* rhombohedral Ni3Se2 (R32, no. 155), -1.5% (0001) biaxial strain: DFT (PBEsol) strain normal to the (0001) plane 1.130 %
* BN (P63/mmc, no. 194), +2.4% (0001) biaxial strain: rVV10 lattice constant a 2.576 Å, density 2.135 g/cm³, mean distance to the nearest neighbour 1.487 Å, shortest distance from B to its first shell of neighbours 1.487 Å, longest distance from B to its first shell of neighbours 1.487 Å, strain normal to the (0001) plane 0.371 % [measured: unstrained BN (hexagonal (h-BN), P63/mmc): a = 2.504, c = 6.66 Å; unstrained BN (hexagonal, P63/mmc): density 2.2 g/cm³]
* PtCu3Al8 (C222), -2% biaxial strain in the (100) plane: DFT (PBEsol) (remark: doubtful) energy relative to the unstrained cell 8.722 meV/atom
* Li5SbO5 (C2/m): DFT (PBEsol) density 3.666 g/cm³, mean distance to the nearest neighbour 1.965 Å, lattice constant a 9.672 Å, lattice constant b 4.035 Å, lattice constant c 5.804 Å, β of the conventional cell 109.0 ° [measured: a = 9.724, b = 3.984, c = 5.792 Å (powder neutron diffraction, on the paper's own axes)]
* Ge2Si5 (R3m): PET-OMAD-S (machine-learned potential) formation energy 0.01 eV/atom
* La2LuAl3O9 (lanthanum lutetium aluminum oxide) (Cmmm, no. 65), under 6 GPa: DFT (PBE) volume 10.4 Å³/atom
* K2GaBO4 (F-43m), at 2.5 GPa: HSE06@PBE calculated band gap 5.37 eV
* Ga3AlAs4 (gallium aluminum arsenide) (R3m, no. 160): DFT (PBEsol) electron effective mass 0.04 m_e
* cubic ZrO2 (Fm-3m): PBEsol0 calculated smallest direct gap 6.052 eV [measured: ZrO2 (monoclinic, P21/c): smallest direct gap 5.3 eV (electron energy loss spectroscopy)]
* Cd2CrMoO8 (cadmium chromium molybdenum oxide) (I-4m2, no. 119): r2SCAN meta-GGA (remark: doubtful) volume 13.8 Å³/atom
* Mo2SSe3, 2D slab: r2SCAN meta-GGA (remark: doubtful) ionization potential 5.48 eV
* Sn5Ge5Si2 (Cm, no. 8), strained +3.6% in shear between [100] and [010]: PBE+D3(BJ) density of states within about 0.4 eV of the Fermi level 0.108 states/eV per atom
* Zn2AsBr (R3m): PET-OMat-S (machine-learned potential) (remark: doubtful: it relaxed to a cell whose proportions differ from the given one's by over 8%) shear modulus (Hill average) 15.50 GPa, Young's modulus (Hill average) 38.31 GPa, elastic constant C11 70.80 GPa, elastic constant C12 34.66 GPa, elastic constant C13 5.06 GPa, elastic constant C33 26.30 GPa
* Gd2EuO3 (gadolinium europium oxide) (Imm2, no. 44), +4.5% [100] uniaxial strain, lateral dimensions fixed: r2SCAN meta-GGA (remark: doubtful: the cells may be in different spin or electronic states, so their differences needn't come from the stated change) density of states within about 0.4 eV of the Fermi level 0.546 states/eV per atom, largest spin moment on one atom 6.807 μB
* CdFeO2 (cadmium iron oxide) (P4/mmm, no. 123), under 4.5 GPa: LAK density of states within about 0.2 eV of the Fermi level 0.244 states/eV per atom, mean Fermi velocity 4.226 10⁵ m/s, spin polarisation near the Fermi level -54.34 %, largest spin moment on one atom 3.532 μB
* rock-salt AgCl (Fm-3m), -1.5% uniaxial strain along [110]: DFT (PBEsol) (remark: without LO-TO splitting) highest zone-center phonon 124 cm-1 [measured: unstrained AgCl (Fm-3m): highest zone-centre phonon 105 cm⁻¹ (290 K, far-infrared reflection)]
* CuNi2I6 (copper nickel iodide), 2D slab: r2SCAN meta-GGA (remark: doubtful) density of states at the Fermi level 0.361 states/eV per atom, spin polarisation near the Fermi level -26.38 %
* Sn3TeSe5 (P3m1, no. 156): PBE+D3(BJ) volume 26.4 Å³/atom
* Ni-Cu-Zn compound NiCu2Zn (P4/mmm, no. 123): MACE-MPA-0 (machine-learned potential) volume 12.1 Å³/atom [measured: volume 12.01 Å³/atom (diffraction)]
* Li2PdIn (F-43m), +2% uniaxial strain along [111], other dimensions held: DFT (PBE) mean distance to the nearest neighbour 2.778 Å, shortest distance from Pd to its first shell of neighbours 2.775 Å, longest distance from Pd to its first shell of neighbours 2.849 Å
* InSe (indium selenide), 2D slab, biaxially strained in plane by +1.5%: DFT-LDA hole mass (harmonic mean over directions) 2.716 m_e
* MgZnSe2 (magnesium zinc selenide) (P3m1, no. 156): DFT (PBE) static dielectric constant 9.1
* CuAu-I ordered InGaAs2 (P-4m2, no. 115), under 3 GPa: HSE06 hybrid DFT calculated band gap 1.01 eV [measured: Ga0.5In0.5As (alloy, F-43m) at ambient pressure: band gap 0.75 eV]
* Li2NbPO6 (R3, no. 146): HSE06@PBE calculated band gap 5.28 eV